Calculated properties

| Crystal | Symmetry | System | observed | Method | Remark | Result |
|---|---|---|---|---|---|---|
| InB3N4 | P-43m | +1% biaxial strain in the (111) plane | - | HSE06 hybrid DFT | - | calculated smallest direct gap 4.564 eV |
| BaSF | C2/m, #12 | - | band gap = 2.7 eV (optical reflectance) | HSEsol+SOC | - | calculated smallest direct gap 3.619 eV |
| Al$_{2}$Ga$_{2}$BAs$_{5}$ | R3m, #160 | (10-10) in-plane biaxial strain of +0.5% | - | r2SCAN meta-GGA | - | calculated smallest direct gap 0.379 eV |
| Li$_{2}$Cs$_{2}$SSe | P4mm, #99 | - | - | r2SCAN meta-GGA | - | calculated smallest direct gap 2.850 eV |
| orthorhombic tin(II) selenide | Pnma, #62 | [010], [100] shear strain component = +2.25% | unstrained SnSe (orthorhombic (GeS-type, Pnma)): smallest direct gap = 1.07 eV (single crystal, 20 K, photoreflectance) | optB88-vdW | doubtful: the k-points may have missed a band edge, or a crossing of bands | calculated smallest direct gap 0.884 eV |
| ZnPbTe$_{2}$ | P-4m2, #115 | lattice parameters set to HgZnTe$_{2}$ values | - | LAK | - | calculated smallest direct gap 0.939 eV |
| SrClBr | R-3m, #166 | lattice parameters set to BaClBr values | - | DD-RSH-CAM | - | calculated smallest direct gap 7.499 eV |
| trisodium arsenide (Na$_{3}$As) | P6$_{3}$/mmc, #194 | - | - | WC | - | calculated smallest direct gap 0.152 eV |
| cubic barium difluoride | - | (110) in-plane biaxial strain of -0.8% | unstrained BaF2 (Fm-3m): smallest direct gap = 11.0 eV (far-UV reflectance) | DFT (PBEsol) | - | calculated smallest direct gap 6.870 eV |
| GaCuMg$_{2}$Se$_{4}$ | I-42m, #121 | - | - | evGW@r²SCAN | - | calculated smallest direct gap 2.296 eV |
| HgCd$_{2}$SSe$_{2}$ | P3m1, #156 | - | - | HISS+SOC | - | calculated smallest direct gap 1.126 eV; hole mass (harmonic mean over directions) 0.216 m_e |
| iron trigallide (FeGa$_{3}$) | P4$_{2}$/mnm, #136 | - | - | HISS | - | calculated smallest direct gap 1.647 eV |